Simulation summary

InAl3BN5 (R3m) | DFT-r2SCAN | m_e* 0.37 m0
MoRu4Al3 (P4/mmm) | DFT-PBEsol | formation enthalpy -0.55 eV/atom
Li2NiBr5 (Cm), -0.8% biaxial strain in the (010) plane | HSE12 | net magnetization 0.00 Bohr magnetons per atom
TiPd3 (Pmmn), +3% biaxial strain in the (001) plane | DFT-PBEsol | atomic volume 15.0 Å³ per atom; vs experiment: unstrained TiPd3 (Pm-3m): volume = 13.94 Å³/atom (diffraction)
Ge2H6Zn (P2_1/c) | DFT (LDA) | directional harmonic mean hole mass ⟨1/m_h*⟩⁻¹ 1.022 m0
Ti2MnRh2PdGa2 (P-4m2) | DFT-PBEsol | lowest zone-center optical phonon frequency (negative if imaginary) 134.4 cm^-1
C6H8N2O4 (P2_1/c) | r2SCAN+D3(BJ) | unit cell dimension a 3.540 angstrom | b lattice parameter 7.030 angstrom | lattice parameter c 15.58 angstrom | density ρ 1.479 g/cm^3 | average nearest-neighbour interatomic distance 1.113 angstrom | conventional unit cell angle β 94.60 deg; vs experiment: a = 3.699, b = 7.034, c = 16.161 Å (single crystal, 180 K, single-crystal X-ray diffraction, on the paper's own axes)
VHfCN (R3m) | optB88-vdW | atomic volume 10.5 Å³ per atom
Mo4Te7Se (Cm), -3.6% biaxial strain in the (100) plane | rev-vdW-DF2 (remark: doubtful: two programs disagree under rev-vdW-DF2) | directional harmonic mean hole mass ⟨1/m_h*⟩⁻¹ 0.707 m0 | strain-induced change in total energy 34.35 meV per atom
Na2LiFeH6 (P-3m1), spins up-up-down | DFT-HSE06 | net magnetization 0.03 Bohr magnetons per atom
Pd4Cu5 (C2/m) | PET-MAD-S 1.6 (machine-learned potential) | polycrystalline shear modulus in the Voigt-Reuss-Hill approximation 52.08 GPa | modulus of elasticity (Hill average) 139.8 GPa | VRH Poisson's ratio 0.342 | v_L (polycrystal) 4.564 km s⁻¹ | v_t (polycrystal) 2.234 km s⁻¹ | Debye temperature from elastic constants 316.5 K
HfV3C3Si (R3m) | DFT-r2SCAN | formation enthalpy -0.61 eV/atom
C22F14 (C2/m) | HSE06+D3 (remark: without LO-TO splitting) | top zone-centre optical mode 2350 cm^-1
Fe4Co2PdNi (P4mm) | MACE-MPA-0 (machine-learned potential) (remark: doubtful: it relaxed to a cell whose proportions differ from the given one's by over 8%) | K_0 176 GPa
CaRhCoP2 (I-4m2) | DFT-HSE06 | net magnetization 0.28 Bohr magnetons per atom
Fe5Pb2Ge (I4/mmm) | DFT-PBEsol | atomic volume 14.3 Å³ per atom
C2H4Se2 (Pna2_1) | r2SCAN+D3(BJ) | atomic volume 15.2 Å³ per atom
YScOS2 (P4/nmm) | DFT-r2SCAN | calculated direct gap E_g,dir 0.269 eV
FeIr3 (I4/mmm) | DFT-r2SCAN | K_0 312 GPa
MgGeF6 (P-31c) | HSE06+BSE | E_B of the lowest-lying direct exciton 2.586 eV | energy of the first bright exciton 6.435 eV | E_onset (α = 10 μm⁻¹) 6.304 eV | reflectance at 589 nm 3.868 % | real part of the complex refractive index at 589 nm 1.490
Ag5In2Sn2 (P-3m1), at 0.5 GPa | SG4 (remark: doubtful: the average over energy may be far from the value at the Fermi level itself, and can even change the other way) | density of states within about 0.2 eV of the Fermi energy 0.278 states/eV per atom
Ta2FeIr3 (Cmmm), on the lattice of V2FeIr3 | r2SCAN+rVV10 | density of states within about 0.2 eV of the Fermi energy 0.401 states/eV per atom
Ga2AlPTe3 (Cm) | DFT-HSE06 | calculated electronic band gap 0.42 eV
SmScSi (I4/mmm), +1.2% biaxial strain in the (100) plane | DFT-PBEsol | net magnetization 2.02 Bohr magnetons per atom
V4NO (I4_1md) | DFT-PBEsol | density of states within about 0.4 eV of the Fermi energy 0.803 states/eV per atom
Mg2TiPb (P4/mmm), on the lattice of Mg2TiHg | MACE-MPA-0 (machine-learned potential) | K_0 73 GPa
Ga6As3P2Sb (Cm), +1% uniaxial strain along [001] | DFT-HSE06 | E_onset (α = 10 μm⁻¹) 1.906 eV | reflectance at 589 nm 40.33 % | real part of the complex refractive index at 589 nm 4.367 | 589 nm extinction coefficient 0.685 | real part of the complex refractive index at 193 nm 1.402 | 193 nm extinction coefficient 2.796
CaMgHg2Zn3S7 (Cm), at 2 GPa | PET-MAD-S 1.6 (machine-learned potential) | atomic volume 22.5 Å³ per atom
SiSe2 (C222_1) | r2SCAN+D3(BJ) | atomic volume 27.8 Å³ per atom; vs experiment: SiSe2 (Ibam): volume = 28.25 Å³/atom (diffraction)
Pb2MnWO6 (C2/m), spins parallel | BEEF-vdW | largest local spin magnetic moment μ_spin 4.422 μB
Cu8SnGe (P422), +0.5% uniaxial strain along [110] | r2SCAN+SOC | atomic volume 14.1 Å³ per atom
CsScCuF6 (P312) | SevenNet-0 (machine-learned potential) | formation enthalpy -2.87 eV/atom